Simulation summary

ordered GaSe0.5S0.5 [P-6m2], under an applied pressure of 1 GPa / HSEsol / computed band gap 1.80 eV
RbCs5I6 [P2/m] / DFT-HSE06 / computed band gap 4.60 eV
Ru2CaBaO6 [Imm2], in the BaSrRu2O6 lattice / DFT (LDA) / computed band gap 0.00 eV
Mg4WSiO8 [P3m1], on the lattice of Mg4GeSiO8 / MS2 / computed band gap 0.00 eV
WMoS4 [P-6m2] / PBE+D3(BJ) / computed band gap 0.79 eV; vs expt.: WMoS4 (alloy, P63/mmc): band gap 1.4 eV (photoluminescence at ambient conditions)
Sc2Ge2O5 [P-3m1] / DFT (LDA) / computed band gap 0.98 eV
AlP [P63mc], in the AlAs lattice / GW (G0W0@PBEsol) / computed band gap 2.78 eV; vs expt.: unstrained AlP (F-43m): band gap 2.45 eV (300 K, indirect)
ordered Ga0.5Al0.5As [P3m1], under an applied pressure of 2 GPa / PBE0@PBE / computed band gap 2.41 eV
TaScO4 [Cmmm] / DFT-PBE / computed band gap 2.66 eV
NbOI2 [C2], uniaxial strain ∥ [001]: -2% / PBE+D3(BJ) / computed band gap 0.81 eV; vs expt.: NbOI2 (C2): optical gap 1.74 eV (nanostructure, 100 nm, optical absorption)
ordered Ge0.2Si0.8 [R3m] / DFT-PBE / computed band gap 0.54 eV; vs expt.: Ge0.2Si0.8 (alloy, amorphous): optical gap 1.62 eV (film, hydrogenated (a-Si1-xGex:H), glow discharge)
rutile FeF2 [P42/mnm], uniaxial strain ∥ [001]: +1% / r2SCAN0 (remark: doubtful: the step to a band edge, which was taken from another method's bands, may not hold here) / computed band gap 4.68 eV
Al3GaP2As2 [Pmm2] / DFT-PBEsol / computed band gap 1.13 eV
B2 AlRu [Pm-3m], -4.5% [001] uniaxial strain, lateral dimensions fixed / DFT-PBEsol / computed band gap 0.00 eV; vs expt.: unstrained AlRu (Pm-3m): band gap 0 eV (metallic, no gap)
ideal beta-cristobalite GeO2, biaxial ε∥ = +2%, (110) plane / HSE06@PBE / computed band gap 3.95 eV; vs expt.: unstrained GeO2 (rutile, P42/mnm): band gap 4.6 eV (single crystal, spectroscopic ellipsometry)
NiRuGe2 [P21], under an applied pressure of 4 GPa / DFT-PBE / computed band gap 0.00 eV